Computed values

Q: What does hybrid DFT (HSE06) give for the Dy-Ag-Cu compound DyAgCu4 in F-43m, no. 216 (ε_biax = +2% in the (111) plane, all other strains zero) (remark: doubtful: the cells may be in different spin or electronic states, so their differences needn't come from the stated change)?
A: The net magnetic moment μ is 0.92 Bohr magnetons per atom.
Experimentally, unstrained DyAgCu4 (AuBe5 type, F-43m) has a saturation moment per atom of 1.47 μB (polycrystal, 4.2 K, extrapolated to infinite field, Faraday magnetization).

Q: What does r²SCAN+D3(BJ) give for SnH2Br2 in C2/c, no. 15?
A: The effective mass of electrons is 0.49 m_0.

Task: estimate the GAM result for the Mo-Ni-Ag-Al compound Mo3Ni2AgAl15 in Cm, no. 8.
Answer: N(E) within ~0.4 eV of E_F 0.491 states/eV per atom

Q: What does hybrid DFT (HSE06) give for ordered Pb2CdTe0.5S0.5Se2 in C2, no. 5 (+1.6% isotropic strain within the (100) plane)?
A: The theoretical smallest valence-to-conduction band gap at the same k-point is 1.264 eV.

Q: What does DFT (PBEsol) give for ordered Mg0.75Zn0.25O in Pmmm, no. 47 (ε_biax = +2% in the (100) plane, all other strains zero) (remark: without LO-TO splitting)?
A: The highest Γ-point phonon frequency is 544 1/cm.

Task: estimate the CHGNet 0.3.0 (machine-learned potential) result for L12 CrPt3 in Pm-3m (-1.5% biaxial strain in the (110) plane).
Answer: average volume per atom 14.9 Å³/atom
Measurements on unstrained CrPt3 (Pm-3m) find a volume of 14.52 Å³/atom (diffraction).

Task: estimate the WC result for the Hf-Ru-Rh compound Hf4RuRh in P4/mmm, no. 123.
Answer: N(E) within ~0.2 eV of E_F 0.737 states/eV per atom

Task: estimate the hybrid DFT (HSE06) result for stannite Cu2CdGeSe4 in I-42m (-4.5% biaxial strain in the (100) plane, other dimensions held).
Answer: theoretical band gap 1.15 eV
Measurements on Cu2CdGeSe4 (I-42m) find an optical gap of 1.2 eV (taken as a direct gap, at 300 K, from a Tauc plot of absorption, on a single crystal).

Task: estimate the LAK result for ordered NiS0.5Se0.5 in P-4m2, no. 115 (cell parameters taken from Pt2SSe) (remark: doubtful: the cells may be in different spin or electronic states, so their differences needn't come from the stated change).
Answer: N(E) within ~0.2 eV of E_F 0.566 states/eV per atom and average electron speed at the Fermi level 3.246 10⁵ m/s

Q: What does DFT (PBEsol) give for Sr4Al2Ge2BiAs in Pm, no. 6?
A: The a-axis length is 7.743 angstrom, the b lattice parameter is 4.269 angstrom, the lattice parameter c is 9.574 angstrom, the D_calc is 4.538 g cm⁻³, the average nearest-neighbor distance is 2.739 angstrom and the lattice parameter β (conventional cell) is 105.5 °.

Task: estimate the SOGGA result for CuGe2As3 in Cc (at 1.5 GPa).
Answer: average volume per atom 21.2 Å³/atom

Task: estimate the DFT (PBEsol) result for the V-Pd-Pt compound V4Pd5Pt3 in C2, no. 5.
Answer: average volume per atom 14.0 Å³/atom